Simulation summary

Within r²SCAN, AgPt3Ca2 [R-3m, #166] is found to have a volume of 19.2 Å³/atom.

SnZnScMg [F-43m, #216] was studied in r²SCAN+rVV10, where its volume equals 20.2 Å³/atom.

Pd3Ti2ZrSi3 [P3m1, #156] was studied in HSE06, where its volume equals 17.2 Å³/atom.

Y2NBi [P4/nmm, #129] was studied in HSE12+SOC, where its volume equals 23.2 Å³/atom.

Within GFN1-xTB (tight binding), GaAl3PAs3 [Amm2] (+1.5% biaxial strain in the (001) plane) is found to have a volume of 22.2 Å³/atom.

Within r²SCAN, Ni3PdCr2P3 [Amm2, #38] is found to have a volume of 12.0 Å³/atom.

2H-SiC [P63mc] (-0.5% uniaxial strain along [11-20]) was studied in PBEsol, where its volume equals 10.3 Å³/atom. As measured, unstrained SiC (P63mc) has a volume of 10.34 Å³/atom (diffraction).

MoRe2TaP4 [P3m1, #156] was studied in SCAN, where its volume equals 14.4 Å³/atom.

Within SevenNet-0 (machine-learned potential), Ni2PdMn [C2/m, #12] is found to have a volume of 12.6 Å³/atom.

Within r²SCAN, Mg4CuTl [I422] is found to have a volume of 20.9 Å³/atom.

Ga3AlAs2Sb2 [Pmm2] (+0.8% biaxial strain in the (100) plane) was studied in r²SCAN, where its volume equals 26.1 Å³/atom.

Within MACE-MPA-0 (machine-learned potential), A15 V3Si [Pm-3n] is found to have a volume of 12.7 Å³/atom. As measured, V3Si (Pm-3n) has a volume of 13.30 Å³/atom (diffraction).

In3O2 [R-3m, #166] was studied in r²SCAN, where its volume equals 18.6 Å³/atom.

MoNb2Hf [Cmmm, #65] was studied in BEEF-vdW, where its volume equals 18.5 Å³/atom.

In4NAs3 [P3m1] was studied in SG4, where its volume equals 24.7 Å³/atom.

MnCeSi [P4/nmm, #129] was studied in SOGGA11, where its volume equals 18.9 Å³/atom.

zinc-blende CdS [F-43m] (+1.6% uniaxial strain along [111]) was studied in PBEsol, where its volume equals 24.8 Å³/atom. Experimentally, unstrained CdS (F-43m) has a volume of 24.81 Å³/atom (diffraction).

Within PET-OMat-S (machine-learned potential), BiCe2O2 [I4/mmm, #139] is found to have a volume of 21.3 Å³/atom. In the lab, it shows a volume of 22.35 Å³/atom (diffraction).

Within HSE06, ordered Sr0.75Ca0.25Br2 [I4/mmm, #139] is found to have a volume of 33.1 Å³/atom.

Within LDA, kesterite SnZnAg2Te4 is found to have a volume of 30.6 Å³/atom.

TiNi [P4/nmm] was studied in HISS, where its volume equals 13.4 Å³/atom. When TiNi (P21/m) is measured, the volume is 13.64 Å³/atom (diffraction).

Within PET-MAD-S 1.6 (machine-learned potential), Sb2SO6 [C2/c, #15] (-2.25% (010) biaxial strain) is found to have a volume of 13.9 Å³/atom.

Within LAK, Al6PdCa [P4/mmm, #123] (-2.4% (001) biaxial strain) is found to have a volume of 19.1 Å³/atom.

Within r²SCAN+rVV10, TaRu3B [Pm-3m] is found to have a volume of 13.2 Å³/atom.